At the DFT-LDA level, LiBeP [P4/nmm, #129] shows a volume of 12.4 Å³ per atom. When it is measured, the volume is 13.15 Å³/atom (diffraction). At the PBE+U level, Fe3ZnMn4O12 [R-3, #148] shows a volume of 10.5 Å³ per atom. According to MACE-MPA-0 (machine-learned potential), Ga3PAsSb [Cm, #8] has a volume of 24.4 Å³ per atom. According to PET-OMAD-S (machine-learned potential), chalcopyrite CuGaTe2 (-1.6% equibiaxial strain in (001)) has a volume of 26.6 Å³ per atom. At the DFT-LDA level, Ta2MoCN2 [Amm2, #38] shows a volume of 11.0 Å³ per atom. At the GGA-PBEsol level, AgAl3 [Cmmm, #65] (uniaxially strained by +0.8% along [010]) shows a volume of 16.3 Å³ per atom. At the GGA-PBE level, Fe5Co3 [Cmmm] (-0.75% biaxial strain in the (001) plane) shows a volume of 11.3 Å³ per atom. At the PET-OMat-S (machine-learned potential) level, RhCo6Ni [Pm] shows a volume of 11.3 Å³ per atom. At the MACE-MPA-0 (machine-learned potential) level, Co3Cu2 [C2/m, #12] (+1.6% equibiaxial strain in (100)) shows a volume of 11.5 Å³ per atom. At the GGA-PBEsol level, Ba2HfZrO6 [P4/mmm, #123] shows a volume of 14.5 Å³ per atom. At the r²SCAN level, simple cubic Bi shows a volume of 34.5 Å³ per atom. In the lab, Bi (R-3m) shows a volume of 35.38 Å³/atom (diffraction). According to SevenNet-0 (machine-learned potential), BaGeCO [P3m1] has a volume of 17.7 Å³ per atom. According to CHGNet 0.3.0 (machine-learned potential), β-quartz GeO2 has a volume of 16.8 Å³ per atom. As measured, GeO2 (P42/mnm) has a volume of 9.26 Å³/atom (diffraction). At the PET-OMAD-S (machine-learned potential) level, BaTe2 [I4/mcm] shows a volume of 37.3 Å³ per atom. According to revTPSS, cubic ZrN has a volume of 12.0 Å³ per atom. Experiment gives ZrN (Fm-3m) a volume of 11.99 Å³/atom (diffraction). According to SevenNet-l3i5 (machine-learned potential), Ba2SrTi3O9 [Cmmm, #65] (uniaxially strained by +1.2% along [100]) has a volume of 12.9 Å³ per atom. According to r²SCAN+rVV10, W4S3Se2Te3 [Pm] (+3% biaxial strain in the (001) plane) has a volume of 23.8 Å³ per atom. According to GGA-PBE, GaN (+2.4% equibiaxial strain in (10-10)) has a volume of 12.2 Å³ per atom. Experiment gives unstrained GaN (P63mc) a volume of 11.52 Å³/atom (diffraction). According to PET-MAD-S 1.6 (machine-learned potential), Zn2SeTe [R3m] (-2.4% biaxial strain in the (0001) plane) has a volume of 24.7 Å³ per atom. At the PET-OMat-S (machine-learned potential) level, Fe5Co6Pt2Ni [P4mm, #99] (uniaxially strained by -1.5% along [110]) shows a volume of 12.0 Å³ per atom. At the rev-vdW-DF2 level, ZrSnS4 [P3m1, #156] shows a volume of 22.9 Å³ per atom. According to PET-MAD-S 1.6 (machine-learned potential), TiSiC2 [P3m1, #156] (under 9 GPa pressure) has a volume of 11.1 Å³ per atom. At the PET-MAD-S 1.6 (machine-learned potential) level, YScGaN3 [P3m1] shows a volume of 11.7 Å³ per atom. According to GGA-PBE, PbZnSSe [P4/mmm, #123] (under 2 GPa pressure) has a volume of 22.8 Å³ per atom. According to GGA-PBE, vacancy-ordered double perovskite Cs2PtCl6 [Fm-3m, #225] has a volume of 32.8 Å³ per atom. Measurements on Cs2PtCl6 (Fm-3m) find a volume of 29.41 Å³/atom (diffraction). According to MACE-MPA-0 (machine-learned potential), Ru2MoSi6 [I4/mmm, #139] has a volume of 13.2 Å³ per atom. At the MACE-MPA-0 (machine-learned potential) level, LaScO3 [P-3m1, #164] shows a volume of 13.9 Å³ per atom. Experimentally, LaScO3 (Pnma) has a volume of 13.31 Å³/atom (diffraction). At the PET-OMat-S (machine-learned potential) level, Y2ScInN4 [P2/m] (-2.4% biaxial strain in the (001) plane) shows a volume of 13.0 Å³ per atom. At the PET-OMat-S (machine-learned potential) level, LiCu2P2 [I4/mmm, #139] (uniaxially strained by +2.4% along [001]) shows a volume of 14.5 Å³ per atom. As measured, unstrained LiCu2P2 (I4/mmm) has a volume of 14.43 Å³/atom (diffraction). At the SevenNet-l3i5 (machine-learned potential) level, Ga4AlNAs4 [I-4m2, #119] shows a volume of 20.8 Å³ per atom. According to DFT-LDA, SmAlGe [I41md, #109] has a volume of 21.3 Å³ per atom. At the GGA-PBEsol level, AgGaSn [I4mm, #107] (+1% equibiaxial strain in (001)) shows a volume of 20.1 Å³ per atom.